First-principles data

GeHf2O6 [C222] by HSEsol -> calculated smallest direct gap 6.032 eV
InB5N6 [Amm2] by GFN1-xTB (tight binding) (remark: doubtful: it relaxed to a cell whose proportions differ from the given one's by over 8%) -> lowest zone-center optical phonon frequency (negative if imaginary) -359.4 cm-1
Rh-Ni-Cu compound Rh2NiCu [Cm], uniaxial [100] strain of +1.5% by r2SCAN -> calculated bandgap energy 0.00 eV
Co-Ni-Cu compound CoNi2Cu [R3m] by PET-OMat-S (machine-learned potential) -> formation enthalpy 0.04 eV/atom
palladium germanide Pd2Ge [P63/mmc], pressurized to 15 GPa by LDA+SOC -> DOS near EF (about ±0.2 eV) 0.450 states/eV per atom
tungsten molybdenum oxide W3MoO12 [Pmm2], -1.6% biaxial strain parallel to (001) by PBEsol (remark: doubtful) -> energy relative to the unstrained structure 9.508 meV per atom
chromium molybdenum nitride CrMoN2 [P-3m1], P-3m1 ordering, 25% unlike pairs by r2SCAN (remark: doubtful: the cells may differ in a second way, such as a distortion that only some of them made, so their differences needn't come from the stated change) -> DOS near EF (about ±0.4 eV) 0.670 states/eV per atom
Ge3Si5 [P3m1] by GFN1-xTB (tight binding) -> calculated bandgap energy 0.23 eV
CuPt-ordered InGaAs2 [R3m], +0.5% biaxial strain parallel to (0001) by PBE (remark: without LO-TO splitting) -> highest optical phonon frequency at Γ 234 cm-1
scandium aluminum phosphide Sc5Al2P7 [C2/m] by SevenNet-l3i5 (machine-learned potential) -> Hill-averaged shear modulus GH 32.82 GPa, isotropic Young's modulus in the Voigt–Reuss–Hill (VRH) scheme 88.63 GPa, ν (Hill average) 0.350, aggregate compressional wave velocity VP 6.619 km s⁻¹, polycrystalline shear wave velocity 3.178 km s⁻¹, θD from elastic constants 405.3 K
tantalum niobium nitride TaNbN2 [P-6m2], +1% biaxial strain parallel to (11-20) by PBEsol -> DOS near EF (about ±0.2 eV) 0.197 states/eV per atom, mean Fermi speed 4.134 10⁵ m/s
SnGeSeTe [P4/mmm] by PET-OMat-S (machine-learned potential) -> elastic stiffness coefficient c44 13.37 GPa, ν (Hill average) 0.271, aggregate compressional wave velocity VP 3.646 km s⁻¹, polycrystalline shear wave velocity 2.042 km s⁻¹, θD from elastic constants 223.1 K
CuMnO2 [P-1], +2.4% biaxial strain in the (100) plane, other dimensions held by PBEsol -> harmonic average of the effective mass of holes over crystal directions 2.222 mₑ, largest atomic spin magnetic moment 3.515 Bohr magnetons, energy relative to the unstrained structure 12.24 meV per atom, mean biaxial stress (tension positive) 7.285 GPa [measured: unstrained CuMnO2 (triclinic low-temperature crednerite (C-1 setting), P-1): ordered moment 3.03 μB (for Mn, 4 K, neutron powder diffraction)]
lead hafnium tin oxide Pb2HfSnO6 [I4mm], pressurized to 2 GPa by mBJ -> electron band mass 0.37 mₑ
copper chloride CuCl, freestanding sheet by GFN1-xTB (tight binding) -> harmonic average of the effective mass of holes over crystal directions 7.564 mₑ
Zr-Cd compound ZrCd2 [I4/mmm] by PBEsol -> DOS near EF (about ±0.2 eV) 0.631 states/eV per atom, mean Fermi speed 5.449 10⁵ m/s
potassium vanadium sulfide KVS2 [R3m] by r2SCAN -> largest atomic spin magnetic moment 1.877 Bohr magnetons
silver bismuth oxide AgBiO2 [Pmc21], +1% biaxial strain parallel to (001) by HSE06@PBE -> calculated smallest direct gap 1.739 eV
wurtzite GaP, shear strain of +5.4% between the [0001] and [11-20] directions by revPBE -> energy relative to the unstrained structure 7.957 meV per atom, shear component of the stress tensor 2.212 GPa
K3FeF6 [Fm-3m] by PBEsol (remark: doubtful) -> electron band mass 9.09 mₑ
Au-Cu-Al compound AuCu4Al5 [C2/m] by PBE -> mean atomic volume 14.9 Å3/atom
Tl2ClI [Amm2], uniaxial [100] strain of -4.5% by PBEsol -> mean atomic volume 33.6 Å3/atom
tetragonal SrHfO3 [I4/mcm], +4.5% biaxial strain in the (001) plane, other dimensions held by PBE (remark: doubtful) -> energy relative to the unstrained structure 52.97 meV per atom
Ca2TiRuO6 [I4/m], on the lattice of Sr2TiRuO6 by PBE+rVV10L -> magnetic moment 0.20 μB per atom